At the OFR2 level, Mg3Ti5BiO15 (space group P1) (far pair) shows a computed widest band gap in the vicinity of the Fermi level of 1.143 eV and a computed ε(lowest unoccupied) − ε(highest occupied) of 1.143 eV. According to DSH, ordered In0.4Ga0.6N (space group Imm2) has a computed widest band gap in the vicinity of the Fermi level of 1.878 eV and a computed ε(lowest unoccupied) − ε(highest occupied) of 1.878 eV. As measured, In0.4Ga0.6N (alloy, P63mc) has a band gap of 2.05 eV (film, optical transmission). According to LC-ωPBE, In2Al4P5As (space group P3m1) has a computed widest band gap in the vicinity of the Fermi level of 6.808 eV and a computed ε(lowest unoccupied) − ε(highest occupied) of 6.808 eV. At the GW (G0W0 from PBEsol) level, a B substitutional on N in CN (space group Pnnm) (1-in-16 replacement) (remark: doubtful) shows a computed widest band gap in the vicinity of the Fermi level of 2.682 eV. According to evGW0@r²SCAN, Al4CO4 (space group Cmc2_1) has a computed widest band gap in the vicinity of the Fermi level of 6.207 eV and a computed ε(lowest unoccupied) − ε(highest occupied) of 6.207 eV. According to r²SCAN+D4, the neutral Br vacancy (site 2 of 3) in Li3LuBr6 (space group C2) (30-site supercell) has a computed widest band gap in the vicinity of the Fermi level of 3.402 eV and a computed ε(lowest unoccupied) − ε(highest occupied) of 1.168 eV. According to r2SCAN, a Rh substitutional on Ge in α-cristobalite GeO2 (space group P4_12_12) (1-in-8 replacement) has a computed widest band gap in the vicinity of the Fermi level of 0.981 eV and a computed ε(lowest unoccupied) − ε(highest occupied) of 0.877 eV. When undoped GeO2 (rutile, P42/mnm) is measured, the band gap is 4.68 eV (10 K, optical absorption). According to B3LYP, the neutral Hf vacancy (site 2 of 4) in HfSiC2 (space group P3m1) (48-site supercell) has a computed widest band gap in the vicinity of the Fermi level of 1.242 eV. At the PBE0@PBE level, ordered Mg0.5Zn0.5O (space group P3m1) shows a computed widest band gap in the vicinity of the Fermi level of 4.153 eV and a computed ε(lowest unoccupied) − ε(highest occupied) of 4.153 eV. As measured, Mg0.5Zn0.5O (alloy) has a band gap of 4.5 eV (film). According to HSE06, a Sb substitutional on Cd (next to 3 S and 1 Se) in Mg3Cd3S2Se4 (space group P3m1) (1-in-12 replacement) (remark: doubtful) has a computed widest band gap in the vicinity of the Fermi level of 1.012 eV. At the HSE06 level, a neutral interstitial O atom in NaRhS2 (space group R-3m) (28-site supercell) shows a computed widest band gap in the vicinity of the Fermi level of 2.201 eV and a computed ε(lowest unoccupied) − ε(highest occupied) of 2.201 eV. According to LAK, the neutral As vacancy in ZnAs2 (space group I4_122) (24-site supercell) has a computed widest band gap in the vicinity of the Fermi level of 1.058 eV and a computed ε(lowest unoccupied) − ε(highest occupied) of 0.000 eV. In experiments on undoped ZnAs2 (P21/c), the band gap is 0.92 eV. At the r2SCAN level, a neutral Al vacancy (next to 4 P) in Al8NP7 (space group P-4m2) (64-atom cell) shows a computed widest band gap in the vicinity of the Fermi level of 0.831 eV and a computed ε(lowest unoccupied) − ε(highest occupied) of 0.000 eV. At the SCAN+rVV10 level, Al5P2AsSb2 (space group Cm) shows a computed widest band gap in the vicinity of the Fermi level of 0.550 eV and a computed ε(lowest unoccupied) − ε(highest occupied) of 0.550 eV. According to PBEsol, a neutral Se-on-In antisite (site 1 of 3) in a sheet of In7GaSe8 (32-atom cell) has a computed widest band gap in the vicinity of the Fermi level of 0.852 eV and a computed ε(lowest unoccupied) − ε(highest occupied) of 0.398 eV. At the r2SCAN level, CuSi2P3 (space group Cc) shows a computed widest band gap in the vicinity of the Fermi level of 0.517 eV and a computed ε(lowest unoccupied) − ε(highest occupied) of 0.517 eV.